First-principles data

PBEsol gives Co2Ag (I4/mmm) a volume of 12.6 Å³ per atom. PBEsol gives the neutral point defect Zn_Cd (site 2 of 2) in ZnCd5Te6 (P31m, No. 157) (calculated in a cell of 36 atoms) a mean outward displacement of first-shell atoms from the defect site of -0.138 Å and a max. displacement of host atoms of 0.140 Å. LDA predicts that zircon (ZrSiO4) has a volume of 10.7 Å³ per atom. In experiments on it, the volume is 10.93 Å³/atom (diffraction). HSE06 predicts that gold trisulfide (Fdd2, No. 43) (remark: doubtful: the step to a band edge, which was taken from another method's bands, may not hold here) has a theoretical E_gap of 0.77 eV. PET-OMAD-S (machine-learned potential) predicts that FeB-type hafnium monosilicide (Pnma, No. 62) has a volume of 16.7 Å³ per atom. Experiment gives it a volume of 16.97 Å³/atom (diffraction). BLYP predicts that the (001) rock salt stannous selenide surface (film 15.0 angstroms in thickness) has a theoretical E_gap of 0.21 eV. In the lab, bulk SnSe (Pnma) shows a band gap of 0.9 eV (indirect). PBE predicts that the (100) surface of LaCoSi (P4/nmm) (8.1 Å film) has an E_vac − EF of 3.00 eV. Experiment gives LaCoSi (P4/nmm) a work function of 2.7 eV. PBE predicts that the (100) Fe6AlAsN2 surface (I-42m, No. 121) (film 5.2 angstroms in thickness) has a surface energy per unit area of 1.59 J m-2. revPBE gives the (010) surface of RhPbBi (Ima2) (13.4 Å film) (remark: doubtful: it includes the strain energy of another functional's geometry) a surface energy per unit area of 0.33 J m-2. PBE gives Zn4SSeTe2 (Cm) a lattice parameter along the a axis of 13.78 Å, a cell parameter along the b axis of 4.168 Å and a lattice parameter c of 7.202 Å. PBE gives the (100) surface of ZrCuSiP (P4/nmm) (7.1 Å film) a density of electronic states g(E) within roughly 0.2 eV on either side of the Fermi level of 0.492 states/eV per atom. PBE gives the (10-10) dihafnium sulfide surface (P63/mmc, No. 194) (film 5.9 angstroms in thickness) a surface energy per unit area of 2.01 J m-2. PBEsol gives LuZr (Cm, No. 8) an E_f of 0.03 eV atom⁻¹. r2SCAN gives the (10-10) Mo3CrN4 surface (P-3m1, No. 164) (film 7.3 angstroms in thickness) (remark: doubtful) a density of electronic states g(E) within roughly 0.2 eV on either side of the Fermi level of 0.652 states/eV per atom. PET-MAD-S 1.6 (machine-learned potential) predicts that HfScW2V2 (Imm2, No. 44) has an E_f of -0.02 eV atom⁻¹. MACE-MPA-0+D3(BJ) (machine-learned potential) predicts that tetragonal sodium metaniobate (P4/mbm, No. 127) has an E_f of -2.61 eV atom⁻¹. Experimentally, NaNbO3 (orthorhombic, Pbcm) has a formation enthalpy of -1287 kJ/mol (298 K).